First-principles data

Compound	Symmetry	System	Theory	Remark	Result	expt.
orthorhombic Cu5Hg	Cmmm	-	r2SCAN	-	formation energy per atom 0.09 eV per atom	-
cubic C4H12Br4FeAs	F-43m	-	LDA	-	largest local spin magnetic moment μ_spin 3.548 μB	-
Mg2HgZnTe4	P3m1	-	r2SCAN	-	mean atomic volume 32.9 A^3/atom	-
tetragonal Ti5Te4	I4/m	-	LDA	doubtful: it includes the strain energy of another functional's geometry	formation energy per atom -0.26 eV per atom	-
monoclinic MnCoPt2Ni2	P2/m	-	HSE06	doubtful	formation energy per atom -0.44 eV per atom	-
rhombohedral CaLa2IrO6	R-3	-	r2SCAN	-	mean atomic volume 13.7 A^3/atom	-
FeIr8	I4/mmm	+3% biaxial strain in the (001) plane	r2SCAN	-	total magnetic moment per atom 0.22 Bohr magnetons per atom	-
trigonal Ag4Cu5Al3	P3m1	-	EAM (force field)	without LO-TO splitting	ω_max(Γ) 251 cm-1	-
MnCu2Ga	F-43m	-	r2SCAN-L	-	electronic DOS in a window of about ±0.2 eV centered on the Fermi energy 0.355 states/eV per atom; average band velocity magnitude at EF 7.137 10⁵ m/s; DOS spin polarization near EF -7.63 %; largest local spin magnetic moment μ_spin 3.508 μB; relative total energy (Fm-3m phase taken as zero) 17.99 meV/atom	-
tetragonal Co4Pt4Ni	I4/mmm	-	HSE12s	-	electronic DOS in a window of about ±0.2 eV centered on the Fermi energy 0.362 states/eV per atom; DOS spin polarization near EF -28.06 %; largest local spin magnetic moment μ_spin 2.401 μB	-
1T-chromium ditelluride	P-3m1	-	rev-vdW-DF2	-	mean atomic volume 25.2 A^3/atom	-
hexagonal Mg2RhAl	P63/mmc	-	TPSS	-	formation energy per atom -0.43 eV per atom	-
rhombohedral LaCuAl4Ge2	R-3m	-	HSE06	-	calculated band gap Eg 0.00 eV	-
trigonal Rb2CuCrCl6	P-3m1	parallel spins	LDA	-	calculated band gap Eg 0.73 eV	-
tetragonal CO2 (carbon dioxide)	P42/mnm	at 4 GPa	rev-vdW-DF2	-	lowest zone-center optical phonon frequency (negative if imaginary) 143.1 cm-1	-
Mo2VSe2Te4	P3m1	-1% biaxial strain in the (0001) plane	vdW-DF2	-	calculated band gap Eg 0.00 eV	-
cubic IrRh7	Fm-3m	-	mBEEF	-	electronic DOS in a window of about ±0.2 eV centered on the Fermi energy 1.156 states/eV per atom	-
ilmenite-type zinc metasilicate	-	+2.4% strain applied along the [0001] axis	SOGGA	-	mean atomic volume 9.1 A^3/atom	unstrained ZnSiO3 (C2/c): volume = 11.05 Å³/atom (diffraction)
CrAlF6	R-3	-	HSE06	-	calculated band gap Eg 5.60 eV	-
Zn2In2N2SO	Pm	-	PBEsol	-	mean atomic volume 15.6 A^3/atom	-
trigonal HfZr3Pb2As2	P3m1	-	SevenNet-0 (machine-learned potential)	-	formation energy per atom -0.68 eV per atom	-
tetragonal Ir3Co	I4/mmm	-2% strain applied along the [001] axis	r2SCAN	-	electronic DOS in a window of about ±0.2 eV centered on the Fermi energy 0.721 states/eV per atom; average band velocity magnitude at EF 4.945 10⁵ m/s; DOS spin polarization near EF -17.08 %; largest local spin magnetic moment μ_spin 2.061 μB	-
L12 TiCo3	-	-	PBEsol	-	average band velocity magnitude at EF 2.269 10⁵ m/s; largest local spin magnetic moment μ_spin 0.907 μB	-
monoclinic Sr2LaNbO6	C2/m	-	r2SCAN	-	theoretical density 5.499 g/cc; average nearest-neighbor distance 2.143 Å; cell parameter a 10.20 Å; b lattice parameter 5.969 Å; c-axis lattice parameter 6.021 Å; conventional unit-cell parameter β 124.1 deg	-
Au5Sn	R32	-1.5% biaxial strain in the (0001) plane	PET-OMat-S (machine-learned potential)	-	mean atomic volume 18.8 A^3/atom	unstrained Au5Sn (R32): volume = 17.88 Å³/atom (diffraction)
PbGe4SiN8	I-4	-	HSE06	-	calculated minimum direct band gap 2.645 eV	-
hexagonal Hf4CrC2Te	P-6m2	-	PBEsol+DMFT	-	calculated band gap Eg 0.00 eV	-
Hf4CoCu3	Pmm2	-	BLYP	-	electronic DOS in a window of about ±0.2 eV centered on the Fermi energy 0.932 states/eV per atom	-
SnTe2	Pa-3	+3% biaxial strain in the (111) plane	AM05	-	mean atomic volume 35.5 A^3/atom	-
L12 TiPd3	-	-2% (111) biaxial strain	LDA	-	electronic DOS in a window of about ±0.2 eV centered on the Fermi energy 0.573 states/eV per atom; average band velocity magnitude at EF 2.086 10⁵ m/s; strain energy Es 18.11 meV/atom; average in-plane stress (tensile positive) -10.89 GPa	-
Ti2Co4CuRh	P4/mmm	at 10 GPa	PBEsol	-	ΔV/V0 -3.984 %	-
CH4	I-43m	-	r2SCANh	-	calculated band gap Eg 9.28 eV	-